Computed values

PBEsol run on TiNb2CN2 [Amm2] finished: calculated E_gap = 0.00 eV
PBEsol run on Au4Al2Sn3BiSb2 [I-42m] finished: ΔE_f = -0.10 eV atom⁻¹
MEAM (force field) run on V3Ni2 [I4/mmm], uniaxial strain ∥ [001]: +1% (remark: without LO-TO splitting) finished: maximum zone-center phonon frequency (no LO-TO splitting) = 381 1/cm
rVV10 run on SnIn2Se4 [R-3m] finished: lowest zone-center optical phonon frequency (negative if imaginary) = -27.83 1/cm
GW (G₀W₀@r2SCAN) run on NbPtGa [F-43m] finished: calculated E_gap = 1.01 eV
PBEsol run on Ba2Al2O5 [C2/m] finished: calculated E_g (direct) = 4.150 eV
GFN1-xTB (tight binding) run on WSSe [P-6m2] (remark: doubtful: it relaxed to a cell whose proportions differ from the given one's by over 8%) finished: calculated E_gap = 1.26 eV; vs measured: WSSe (P3m1): optical gap = 1.9 eV (film, 1 layer, 0 K, photoluminescence)
r²SCAN run on K3VO8 [I-42m] finished: average volume per atom = 14.2 Å3/atom
PBEsol run on KGaH2 [Cmcm] finished: CBM effective mass = 0.13 mₑ
MACE-MPA-0 (machine-learned potential) run on Ir3Zn [P4/mmm] (remark: without LO-TO splitting) finished: maximum zone-center phonon frequency (no LO-TO splitting) = 179 1/cm
HSE06 run on LaNiSi2 [R3m], constrained to the SrNiSi2 lattice finished: density of states within about 0.2 eV of the Fermi energy = 0.416 states/eV per atom, average Fermi velocity = 4.699 10⁵ m/s
r2SCAN50+SOC run on RbYS2 [P63/mmc], biaxially strained by +0.75% in the (10-10) plane finished: calculated E_g (direct) = 6.630 eV, strain energy = 0.937 meV/atom, average of the two in-plane principal stresses (tension taken as positive) = 0.732 GPa
HSE06 run on NaLi2Au3C6 [R32] (remark: doubtful: it includes the strain energy of another functional's geometry) finished: E_mix (ref. LiAuC2 and NaAuC2, both P-6m2) = 3.240 meV/atom
PBEsol run on Ge2Sn4SiC [Amm2] (remark: doubtful: the cell and its end members may not have kept one structure) finished: E_mix (ref. Ge2Si5C and Ge2Sn5C, both Amm2) = 26.75 meV/atom
PBEsol run on HgTe [F-43m] (remark: doubtful) finished: mean κ_lat (T = 300 K) = 2.247 W/m-K, average lattice thermal conductivity of the isotopically pure crystal at room temperature = 2.257 W/m-K; vs measured: thermal conductivity = 2.1 W/(m K) (zincblende, polycrystal, 293 K, lattice part)
PET-OMat-S (machine-learned potential) run on Hg7S2Se2Te3 [R3m] finished: average volume per atom = 32.3 Å3/atom